Benchmark for RhSeCl (P63mc)

Band gap
- calculated, TASK: 1.73 eV
- calculated, r2SCAN+rVV10: 1.46 eV
- calculated, r2SCAN meta-GGA: 1.63 eV
- calculated, GW (G0W0@r2SCAN): 2.23 eV
- calculated, HSE06 hybrid DFT: 2.20 eV
- calculated, GLLB-SC: 2.25 eV
- experiment: 1.4 eV (powder, 295 K, transmission EELS onset)